Simulation summary

According to r2SCAN+D3(BJ), intermetallic Au4CuIn2Sn [Pmm2, No. 25] (at 16 gigapascals) has a density of states within about 0.2 eV of the Fermi energy of 0.292 states/eV per atom. According to SevenNet-0 (machine-learned potential), ZrSn2GeO8 [I-4] has a cell volume per atom of 11.3 Å^3/atom. According to r2SCAN, Ga3PAs2 [Imm2, No. 44] has a cell length a of 3.955 Å, a cell parameter along the b axis of 11.86 Å, a c-axis length of 5.592 Å, a crystallographic density Dx of 4.937 g/cc and a mean distance to the closest neighbouring atom of 2.393 Å. According to GFN1-xTB (tight binding), alpha-gallium oxide (-0.75% strain applied along the [1-100] axis) has a cell volume per atom of 10.4 Å^3/atom. As measured, unstrained Ga2O3 (C2/m) has a volume of 10.44 Å³/atom (273 K, diffraction).